DFT results

[LAK] HfTaTi2Si4 in Pmmm, at 12 GPa: calculated bandgap energy = 0.00 eV
[MACE-MPA-0 (machine-learned potential)] KInS2 in R-3m, +1.5% biaxial strain in the (0001) plane: ΔE vs. the undeformed cell = 3.472 meV/atom, avg. in-plane stress (+ = tension) = 1.474 GPa
[PBEsol] LaYO3 in P3m1: a-axis lattice constant = 3.779 Å, lattice parameter c = 5.912 Å, calculated density = 6.263 g/cm³, mean nearest-neighbor separation = 2.308 Å, minimum first-shell coordination distance d_min of O = 2.204 Å, longest center-to-vertex distance in the O coordination polyhedron = 3.084 Å
[PBEsol] MgSnN2 in P3m1, at 12 GPa: a-axis lattice constant = 3.338 Å, lattice parameter c = 5.362 Å, calculated density = 5.489 g/cm³, mean nearest-neighbor separation = 1.999 Å, minimum first-shell coordination distance d_min of Mg = 2.004 Å, longest center-to-vertex distance in the Mg coordination polyhedron = 2.054 Å
[PBE] W2MoO9 in Cmmm, +2% uniaxial strain along [100] (remark: doubtful: the gap is so narrow that the bands may be inverted): electron effective mass = 0.23 mₑ
[r2SCAN] Al5BN6 in R3: a-axis lattice constant = 5.234 Å, lattice parameter c = 14.52 Å, calculated density = 3.324 g/cm³, mean nearest-neighbor separation = 1.761 Å
[optB86b-vdW] AgGaTe2 in P4/mmm, at 1 GPa: electronic DOS in a window of about ±0.2 eV centered on the Fermi energy = 0.466 states/eV per atom, average vF = 8.048 10⁵ m/s
[WC] rock-salt ScN, +2.4% uniaxial strain along [110], other dimensions held: electronic DOS in a window of about ±0.2 eV centered on the Fermi energy = 0.027 states/eV per atom
[LAK] SnGeSi2O8 in Immm, +1% uniaxial strain along [100]: electron effective mass = 0.32 mₑ
[SevenNet-0 (machine-learned potential)] Ca2ScVO6 in I4/m, +2% biaxial strain in the (001) plane, other dimensions held: ΔE vs. the undeformed cell = 8.855 meV/atom, avg. in-plane stress (+ = tension) = 5.741 GPa
[r2SCAN] Sr2PbTi3O9 in P4/mmm, -0.5% biaxial strain in the (001) plane: calculated smallest direct gap = 2.480 eV
[MACE-MPA-0 (machine-learned potential)] ZrO2 in P42/nmc, -3.6% biaxial strain in the (110) plane: volume = 11.1 Å^3/atom [measured: unstrained ZrO2 (P42/nmc): volume = 11.13 Å³/atom (diffraction)]